r2SCAN gives ordered Mg₀.₂₅Zn₀.₇₅Te (P-4m2) a V/N of 30 Å³ per atom.
PBEsol predicts that BaCaPtAl (R3m) has a V/N of 32 Å³ per atom.
PBEsol predicts that Ba₂CrSbSO₅ (I4mm) has a V/N of 15 Å³ per atom.
LDA gives CdHg3TeSSe2 (Amm2) a V/N of 29 Å³ per atom.
r²SCAN+SOC gives ordered AgGaSe₀.₅S₀.₅Te (C2) a V/N of 27 Å³ per atom.
r²SCAN+D3(BJ) gives HfZrTiTeS₅ (P1) a V/N of 23 Å³ per atom.
r²SCAN+rVV10 predicts that 2H-WS₂ (P6₃/mmc) has a V/N of 18 Å³ per atom. When it is measured, the volume is 17.68 Å³/atom (diffraction).
Stillinger-Weber (force field) predicts that ordered Hg₀.₅Zn₀.₅Te (P3m1) has a V/N of 31 Å³ per atom.
PBEsol gives ordered SnSe₀.₇₅S₀.₂₅ (Cm) a V/N of 31 Å³ per atom.
PBEsol predicts that Rh₂CuAl (P4/mmm) has a V/N of 13 Å³ per atom.
LDA predicts that BaHfSb₂ (R-3m) has a V/N of 30 Å³ per atom.
BEEF-vdW predicts that Ti3Mn (Immm) (at 4.5 GPa) has a V/N of 15 Å³ per atom.